Computed values

According to r2SCAN+D3(BJ), Zr5SSe9 (space group P3m1) (-3% biaxial strain in the (0001) plane) has a volume of 24.1 Å³ per atom.
According to r2SCAN+D3(BJ), C<sub>5</sub>H<sub>9</sub>NO<sub>3</sub>S (space group P1, no. 1) (at p = 3 GPa) (remark: doubtful: two programs disagree under rVV10) has a shortest distance from O to its first shell of neighbours of 1.060 Å.
According to r2SCAN, Pb<sub>2</sub>NbN<sub>3</sub> (space group C2/c, no. 15) has a volume of 18.6 Å³ per atom.
Measurements on unstrained PbS0.5Se0.5 (alloy, Fm-3m) find a band gap of 0.33 eV (300 K). According to r2SCAN, Pb2SeS (space group P4/mmm) (+1.5% biaxial strain in the (001) plane, other dimensions held) has a calculated smallest direct gap of 0.683 eV.
At the PBEsol level, Ag<sub>2</sub>Cu<sub>4</sub>Pd<sub>3</sub>Sn<sub>3</sub> (space group P3m1, no. 156) shows a density of 10.21 g/cm³, a mean distance to the nearest neighbour of 2.647 Å, a lattice constant a of 4.448 Å, a lattice constant c of 10.88 Å and a mean distance from the Pd site to its 14 nearest neighbours of 2.917 Å.
Measurements on unstrained U3O8 (C222) find a volume of 15.08 Å³/atom (diffraction). At the MS1 level, U<sub>3</sub>O<sub>8</sub> (space group Cmmm, no. 65) ((010)-plane biaxial strain: +0.75%) shows a volume of 15.2 Å³ per atom.
At the r2SCAN level, Co<sub>2</sub>Pt<sub>2</sub>Cu<sub>3</sub> (space group C2/m, no. 12) (remark: doubtful: it includes the strain energy of another functional's geometry) shows a formation energy of -0.02 eV per atom.
According to PBEsol, Fe<sub>3</sub>Co<sub>3</sub>Ni<sub>2</sub> (space group P4mm, no. 99) has a volume of 10.8 Å³ per atom.